Simulation summary

1. ZnAlAsSe (11-20) surface in R3m: the study of adsorption in HSE06+D4 (starting from r2SCAN's structures) HSE06-D4 Ead of O 0.21 eV, HSE06-D4 Ead of S -0.19 eV, HSE06-D4 adsorption energy of O relative to that of S 0.406 eV
2. FeAs2O6 in P-31m: r2SCAN meta-GGA enthalpy of formation -1.4 eV/atom
3. CuV4O11 (001) surface in Cm: r2SCAN+U+rVV10 (remark: may be polar) surface energy γ 0.7 J/m²
4. InIrO4 in Cmmm: r2SCAN meta-GGA net magnetic moment μ 0.0 μB per atom
5. germanium in Fm-3m, spin-unpolarized: r2SCAN meta-GGA atomic volume 19 Å3/atom [expt.: Ge (Fd-3m): volume = 22.63 Å³/atom (diffraction)]
6. TiRe3 in Immm, neutral vacancy on the Ti sublattice, Ti-rich regime: r2SCAN meta-GGA ΔEf 3.7 eV
7. LiCaBi in Pnma: G0W0 with spin-orbit coupling theoretical bandgap energy 1.0 eV
8. α-ThSi2-type lanthanum disilicide: DFT (PBEsol) enthalpy of formation -0.7 eV/atom [expt.: formation enthalpy = -183 kJ/mol (298 K)]
9. Ba3ZnO4 in I4/mcm: r2SCAN+rVV10 ρ 6.12 g cm⁻³, formation energy ΔEcp relative to the most competing phases 159 meV per atom, crystal binding energy relative to isolated atoms 4.91 eV/atom
10. TlHoTe4 (001) surface in P4/nbm: r2SCAN+rVV10 surface energy γ 0.3 J/m²
11. SrSbF5 in Pbcm: r2SCAN meta-GGA bulk modulus K 44 GPa
12. (NO2)8Tc(AsF6)7F6 in P1: r2SCAN+rVV10 atomic volume 12 Å3/atom
13. Ca6Tl5 in Immm: r2SCAN+rVV10 elongation of the Wulff shape 1.02, flatness of the equilibrium crystal habit 1.014, area fraction of the dominant facet family in the Wulff shape 38 %, mean surface energy of the equilibrium morphology 0.73 J/m², energy of formation for a particle 5 nanometres in size -0.302 eV/atom, sphericity of the Wulff shape 0.94
14. Hf2Zn3Al in R-3m: r2SCAN meta-GGA atomic volume 16 Å3/atom
15. ScSbO4 (11-1) surface in P2/c: r2SCAN meta-GGA E_vac − E_VBM 7.3 eV
16. Ta4WGeB2 (103) surface in I4/mcm: r2SCAN meta-GGA surface energy γ 3.2 J/m²